DFT results

Calculations on MoV3Ta2 (R-3m, #166) with r2SCAN yield a mean atoms-in-molecules (AIM) charge on Ta of 0.44 e, a mean atoms-in-molecules (AIM) charge on V of 0.17 e and a mean atoms-in-molecules (AIM) charge on Mo of -1.38 e.
With r2SCAN+rVV10, we obtain for Al2BaSb2 (R-3m, #166) a D(EF) of 0.028 per eV per atom.
Calculations on AuY2Si2 (C2/m, #12) with r2SCAN yield a density of states at the Fermi level with spin-orbit coupling of 0.55 per eV per atom.
With r2SCAN+rVV10, we obtain for BaGa2GeSe6 (P1) an effective mass of electrons of 0.92 m0.
Calculations on NpInPb2Cl8 (P2/m, #10) with r2SCAN+rVV10 yield an effective density of states in the valence band at 300 K of 7.5e+20 cm⁻³, an energy separation to the next valence band of the same spin of 0.07 eV and a magnitude of the VBM offset between spin channels of 0.75 eV.
With r2SCAN, we obtain for AlIrRuHf (F-43m, #216) a bandgap pressure coefficient αP of 6.1 meV/GPa, a calculated hydrostatic deformation potential of the gap (dE_g/dlnV) of -1.41 eV, a calculated slope of the minimum direct gap vs. ln(V/V0) of -1.60 eV and a bulk modulus of 230 GPa.
Calculations on Ga2MnS4 (I-42m, #121) with HSE06 yield a calculated direct band gap of 2.64 eV. In experiments on Ga2MnS4 (I-4), the band gap is 3.47 eV (single crystal, in the basal plane, spectroscopic ellipsometry).
With r2SCAN, we obtain for MoCa2BaN4 (Pmn21, #31) an average Bader volume per Ba atom of 27.1 Å3, an average Bader volume per Ca atom of 13.8 Å3, an average Bader volume per Mo atom of 12.4 Å3 and an average Bader volume per N atom of 19.9 Å3.
Calculations on SrLaAl4 (F-43m) with r2SCAN yield a D(EF) of 0.52 per eV per atom.
With r2SCAN, we obtain for Zr3In (Pm-3m) a CIE L* of 80, a CIELAB red-green coordinate a* of -2, a b* of 2 and a CIE 1976 a,b chroma of 3.
Calculations on (NH4)3Zr2(SO4)F9·2H2O (C2/m, #12) with r2SCAN+rVV10 yield a principal component of the electric field gradient at the zirconium site of -4.77 ×10²¹ V/m², an EFG asymmetry parameter η at the Zr site of 0.64, a magnitude of CQ(Zr) of 20.3 MHz, a frequency of the uppermost Zr NQR line of 5.70 MHz, a principal component of the electric field gradient at the sulfur site of 0.64 ×10²¹ V/m² and an EFG asymmetry parameter η at the S site of 0.63.
With r2SCAN, we obtain for Zn4LaCa3 (P4/mmm, #123) a CIE L* of 84, a CIELAB red-green coordinate a* of -8, a b* of 6 and a CIE 1976 a,b chroma of 10.
With r2SCAN, we obtain for MgTeF6 (R-3, #148) a calculated bandgap energy of 4.82 eV.
Calculations on AlMnLi2O4 (P21/c, #14) with r2SCAN+U yield a magnetic moment per atom of 0.00 μB/atom.
With r2SCAN+U, we obtain for TiTa3P6O24 (P1, #1) a spin splitting between the valence band edges of 3.09 eV and a spin splitting between the conduction band edges of 0.01 eV.
With r2SCAN, we obtain for KCuF6 (C2/m) an average Bader volume per K atom of 20.4 Å3, an average Bader volume per Cu atom of 5.8 Å3 and an average Bader volume per F atom of 14.5 Å3.
With r2SCAN, we obtain for BiAuMg4 (Pmc21, #26) a principal component of the electric field gradient at the bismuth site of 16.0 ×10²¹ V/m², an EFG asymmetry parameter η at the Bi site of 0.67, a magnitude of CQ(Bi) of 163 MHz and a frequency of the uppermost Bi NQR line of 26.1 MHz.
Calculations on In2Cd3Se3S3 (R3, #146) with r2SCAN+rVV10 yield an effective mass of electrons of 0.20 m0.
Calculations on TlNiS2O8 (C2/m, #12) with r2SCAN+U yield a principal component of the electric field gradient at the thallium site of -7.04 ×10²¹ V/m², an EFG asymmetry parameter η at the Tl site of 0.27, a principal component of the electric field gradient at the nickel site of -2.22 ×10²¹ V/m², an EFG asymmetry parameter η at the Ni site of 0.05, a magnitude of CQ(Ni) of 8.69 MHz and a frequency of the uppermost Ni NQR line of 4.35 MHz.
With r2SCAN, we obtain for AuLi2Sb (F-43m, #216) a C11 of 71.3 GPa, a C12 of 55.7 GPa and a C44 of 52.3 GPa.
With r2SCAN, we obtain for SnHfFe2 (Fm-3m, #225) a bare conduction-electron plasma energy Ep of 2.59 eV, a lowest plasmon energy of 17.97 eV, a percentage of solar radiation absorbed by an opaque slab of 49 %, a luminous transmittance T_lum for a 10 nm thin film of 37 % and an average interband ε₂ between 800 and 2500 nm of 32.
Calculations on CaNpO8Se2 (P-1, #2) with r2SCAN+U yield a formation energy relative to the convex hull of 0.0 meV per atom and a theoretical density of 5.09 g/cc.
Calculations on MnGeO3 (Pmma, #51) with r2SCAN+U yield a Mn 3d electron count per atom (filled states) of 5.2, a DOS-weighted average of E − E_VBM over occupied Mn 3d states of -2.66 eV, a Ge 4s electron count per atom (filled states) of 0.6, a DOS-weighted average of E − E_VBM over occupied Ge 4s states of -8.76 eV, a Ge 4p electron count per atom (filled states) of 0.9 and a DOS-weighted average of E − E_VBM over occupied Ge 4p states of -5.79 eV.
With r2SCAN, we obtain for Be2Na2Si3O9 (Pnma, #62) a closest Be–O contact distance of 1.59 Å, a closest Si–O contact distance of 1.60 Å and a closest Na–O contact distance of 2.48 Å.